Simulation summary

compound & symmetry & case & functional & remark & result & experiment \\
\hline
TaGaC & P3m1 & - & DFT-r2SCAN & - & volume 13.2 Å^3/atom & - \\
Lu3RhO6 & Ia-3 & - & r2SCAN+rVV10 & - & total magnetic moment per atom 0.00 μB/atom & - \\
Cu3Pt2GaIr6S16 & I-42m & - & DFT-HSE06 & - & theoretical bandgap 1.34 eV & - \\
PbF2 & P63/mmc & - & G0W0 with spin-orbit coupling & - & theoretical bandgap 5.92 eV & PbF2 (CaF2 type, Fm-3m): band gap = 5.0 eV (approximate) \\
LuVN2 & R-3m & - & DFT-r2SCAN & - & theoretical bandgap 0.00 eV & - \\
Ni4SbAs3 & P-6m2 & - & DFT-r2SCAN & - & total magnetic moment per atom 0.00 μB/atom & - \\
PdScTe2Br & C2/m & no spin & r2SCAN+rVV10 & - & calculated density 5.87 g cm⁻³; atomization energy per atom 4.03 eV atom⁻¹; electronic DOS g(EF) 0.025 per eV per atom & - \\
SrAuInO4 & Pnna & - & DFT-r2SCAN & - & calculated density 7.44 g cm⁻³; atomization energy per atom 4.40 eV atom⁻¹ & - \\
Fe2Ga2Te5 & C2 & - & r2SCAN+rVV10 & - & calculated density 5.56 g cm⁻³; E_hull (compound itself excluded from the hull) 68 meV per atom; atomization energy per atom 3.35 eV atom⁻¹ & - \\
MoN2 & P63/mmc & - & DFT-r2SCAN & - & bulk modulus K 349 GPa & MoN2 (3-layer polytype, R3m): bulk modulus = 77 GPa (powder, 300 K, synchrotron XRD in diamond-anvil cell) \\
Ca3Ag4Au3 & P21/m & - & DFT-r2SCAN & - & volume 21.5 Å^3/atom & - \\
Ba3Cd2Sc2P2O5 & I4/mmm & - & DFT-r2SCAN & - & modulus of rigidity (G) 51 GPa; Young modulus 128 GPa & - \\
Rb3SeS2 & Immm & - & r2SCAN+rVV10 & - & ΔEf -1.08 eV atom⁻¹ & - \\
NbPdS3 & C2/c & - & r2SCAN+rVV10 & - & ΔEf -0.92 eV atom⁻¹ & - \\
Co6BeSi12 & Cm & - & DFT-r2SCAN & - & ΔEf -0.30 eV atom⁻¹ & - \\
Ti2In & P63/mmc & - & DFT-PBEsol & - & modulus of rigidity (G) 51 GPa; Young modulus 134 GPa & - \\
Co3Rh5 & P63/mmc & - & DFT-r2SCAN & the magnetic order is undecided & total magnetic moment per atom 0.83 μB/atom & - \\
Pt9Si & Cmcm & - & DFT-r2SCAN & the magnetic order is undecided & largest local moment 0.34 Bohr magnetons; net magnetization 0.08 T; spin polarization ratio at the Fermi energy (absolute value) 16 %; energy of the lowest non-ferromagnetic order relative to the ferromagnetic state 0.0 meV per magnetic atom & - \\
GeS4 & P21/c & - & r2SCAN+rVV10 & - & theoretical minimum direct energy gap 2.55 eV & - \\
Pd8Si & P-31m & - & DFT-r2SCAN & - & total magnetic moment per atom 0.00 μB/atom & - \\
ZrV2O5 & P21/c & - & r2SCAN+U & - & theoretical bandgap 1.04 eV & - \\
TiTaMn6 & P4/mmm & no spin & DFT-r2SCAN & - & calculated density 9.67 g cm⁻³; atomization energy per atom 3.67 eV atom⁻¹; electronic DOS g(EF) 1.376 per eV per atom & - \\
Cr4CH2 & Pbam & no spin & DFT-r2SCAN & - & ΔEf 0.09 eV atom⁻¹ & - \\
Li2Ca2NdYF12 & C2 & - & r2SCAN0 & 4f levels left out & theoretical minimum direct energy gap 10.59 eV; theoretical Eg (with SOC) 10.57 eV & - \\
Si3As2Se3 & C2 & - & r2SCAN+rVV10 & - & total magnetic moment per atom 0.00 μB/atom & - \\
Er2Fe14Co3 & P63/mmc & - & DFT-r2SCAN & 4f moments left out & largest local moment 2.92 Bohr magnetons; net magnetization 1.89 T; spin polarization ratio at the Fermi energy (absolute value) 48 %; energy of the lowest non-ferromagnetic order relative to the ferromagnetic state 140 meV per magnetic atom & - \\
Sn2RuSe6 & C2/m & - & r2SCAN+rVV10 & - & volume 23.2 Å^3/atom & - \\
SnSiO4 & P2 & - & r2SCAN+rVV10 & - & volume 12.6 Å^3/atom & - \\
Mn4CoAu & P42/mmc & - & DFT-r2SCAN & - & maximum spin polarization of the current over all directions 7 %; largest altermagnetic splitting between spin-up and spin-down bands 0.60 eV; average AM spin splitting 0.098 eV; altermagnetic (AM) stabilisation energy ΔE = min(E_non-AM) − min(EAM) 18.0 meV per magnetic atom & - \\
layered Li2MnO3 & C2/m & - & r2SCAN+U & - & calculated density 3.93 g cm⁻³ & density = 3.9 g/cm³ (monoclinic) \\
Zr(HPO4)F2 & C2/m & - & r2SCAN+rVV10 & - & calculated density 3.10 g cm⁻³; E_hull (compound itself excluded from the hull) 22 meV per atom; atomization energy per atom 5.68 eV atom⁻¹ & - \\
Au2VSb & I4/mmm & - & r2SCAN+rVV10 & - & calculated density 12.30 g cm⁻³; E_hull (compound itself excluded from the hull) 211 meV per atom; atomization energy per atom 3.78 eV atom⁻¹; electronic DOS g(EF) 0.45 per eV per atom & - \\